First-principles data

NbW3 [P4/mmm]; PBEsol; density of states within about 0.2 eV of the Fermi energy 0.386 states/eV per atom; mean Fermi velocity ⟨v$_F$⟩ 7.967 10⁵ m/s; shear modulus (VRH average) 129.0 GPa; Young's modulus E in the Hill approximation 336.5 GPa; elastic constant C$_{11}$ 453.4 GPa; elastic constant C$_{12}$ 222.5 GPa
Cd1 In1 La2 [P4/mmm]; HSE06; density of states within about 0.2 eV of the Fermi energy 0.768 states/eV per atom; mean Fermi velocity ⟨v$_F$⟩ 2.850 10⁵ m/s
O5 Se1 Ti6 [P-62m]; PBEsol+DMFT; largest persistent d-electron local moment in the paramagnet 0.084 μB; max. d-shell μ$_{inst}$ 1.486 μB
ordered Hf$_{0.5}$Zr$_{0.5}$SiAs [P4mm]; LAK; formation energy -0.6 eV per atom
Au3 In1 [Pmmn], (001) biaxial strain, ε = -1.5%; r2SCAN; volume per atom 18 Å³/atom [expt.: unstrained Au3 In1 (Pmmn): volume 17.98 Å³/atom (diffraction)]
β1-Cu$_3$Al; MS2; density of states within about 0.2 eV of the Fermi energy 0.263 states/eV per atom; mean Fermi velocity ⟨v$_F$⟩ 11.93 10⁵ m/s
Li1 Mo1 Na1 Se4 [I-4]; TASK; conduction-band effective mass 1.56 m₀
In3Ga2P4As [Imm2], -1.5% biaxial strain in the (001) plane, other dimensions held; SevenNet-0 (machine-learned potential) (remark: without LO-TO splitting); highest-frequency Γ mode without LO–TO splitting 335 cm-1
ordered CdS$_{0.6}$Te$_{0.4}$ [I-4m2], -2.25% uniaxial strain parallel to [001]; HSE06 (remark: without LO-TO splitting); highest-frequency Γ mode without LO–TO splitting 264 cm-1
Ge2Si [P-3m1], -0.75% biaxial strain in the (0001) plane; GFN1-xTB (tight binding) (remark: doubtful: the gap is so narrow that the bands may be crossed or inverted); theoretical lowest direct bandgap 0.069 eV
Mo1 O2 Sn1 [C2/m]; HSE12s; net magnetization 0.0 Bohr magnetons per atom
O6 Sr1 V2 [C2/m]; r2SCAN (remark: doubtful); conduction-band effective mass 7.87 m₀
In1 N4 Sc2 Y1 [Cmmm]; PBEsol; wavenumber of the lowest-lying optical phonon at the Brillouin zone centre (negative if imaginary) 115.0 cm-1
Sc2 Se1 Si1 [R-3m]; LDA (remark: without LO-TO splitting); highest-frequency Γ mode without LO–TO splitting 367 cm-1
LaScAu2O6 [P2/m]; r2SCAN; formation energy -1.9 eV per atom
Ag2 Cd1 Cl6 Ge1 [R3]; PBEsol; volume per atom 23 Å³/atom
La2GaSi [Pmc21]; r2SCAN; λ$_e$-ph 0.524; 300 K electron mean free path 2.281 nm
Ca1 Cd1 Te2 [P4/mmm]; vdW-DF3-opt1; elastic constant C$_{13}$ 24.16 GPa; elastic constant C$_{33}$ 89.33 GPa; elastic constant C$_{44}$ 14.40 GPa; Poisson's ratio ν$_H$ in the Hill approximation 0.297; speed of sound (longitudinal, polycrystalline) 3.617 km/s; aggregate shear-wave velocity V$_S$ 1.944 km/s
ordered PbHg$_{0.5}$Zn$_{1.5}$O$_3$ [P3m1]; MACE-MPA-0 (machine-learned potential); formation energy -1.1 eV per atom
F4 Hf1 [Fdd2]; PBEsol; ρ 5.660 g cm⁻³; lattice constant a 9.507 Å; average Hf-site bond length (6 nearest neighbors) 2.026 Å [expt.: F4 Hf1 (monoclinic, C2/c): density 7.13 g/cm³]
Cs2RbSbF6 [R3]; PBEsol; elastic constant C$_{44}$ 8.46 GPa; highest phonon frequency at q = 0 for the cell used in the calculation 438.7 cm-1; mixing enthalpy with respect to R3 Rb$_3$SbF$_6$ and R3 Cs$_3$SbF$_6$ -4.919 meV atom⁻¹; Poisson's ratio ν$_H$ in the Hill approximation 0.350; speed of sound (longitudinal, polycrystalline) 2.691 km/s; aggregate shear-wave velocity V$_S$ 1.294 km/s
Ru1 Ta4 W1 [P4/mmm]; PBEsol+DMFT; largest persistent d-electron local moment in the paramagnet 0.065 μB; max. d-shell μ$_{inst}$ 1.500 μB; mass enhancement m*/m 1.023
Ag1 Br4 Cs1 Cu1 Li1 [C2]; rSCAN (remark: doubtful: it includes the strain energy of another functional's geometry); mixing enthalpy with respect to I222 CsLiCu$_2$Br$_4$ and I222 CsLiAg$_2$Br$_4$ 1.739 meV atom⁻¹
Ge6 Ta2 V1 [C222]; SevenNet-l3i5 (machine-learned potential); wavenumber of the lowest-lying optical phonon at the Brillouin zone centre (negative if imaginary) 82.82 cm-1
Ga2Te2S [Cc]; r2SCAN; static ε$_r$ 9
ordered Mg$_{0.75}$Zn$_{0.25}$O [Cmmm], pressurized to 2 GPa; PBEsol; volume per atom 9 Å³/atom
Al1 Sb1 [P6$_3$/mmc], (0001) biaxial strain, ε = -2%; rMS-RPBEl; density of states within about 0.2 eV of the Fermi energy 0.370 states/eV per atom; mean Fermi velocity ⟨v$_F$⟩ 7.752 10⁵ m/s; average in-plane stress (tensile positive) -1.288 GPa
Pb3 S2 Se4 Sn3 [C2], (010) biaxial strain, ε = -1%; r2SCAN; maximum first-shell bond length around sulfur 3.218 Å; ε$_{zz}$ (z normal to the (010) plane) 0.926 %
As8 Ga9 N1 [P31m], (10-10) in-plane biaxial strain of +2.4%, no out-of-plane cell relaxation; HSE03; theoretical bandgap energy 0.0 eV
Ga2 Mg2 Se3 Te2 [P-3m1]; rev-vdW-DF2 (remark: without LO-TO splitting); highest-frequency Γ mode without LO–TO splitting 303 cm-1
Mn1 Ta2 V3 [R-3m]; MACE-MPA-0 (machine-learned potential); formation energy -0.2 eV per atom
Ca1 La1 Nb2 O6 [R32]; PBEsol; formation energy -2.9 eV per atom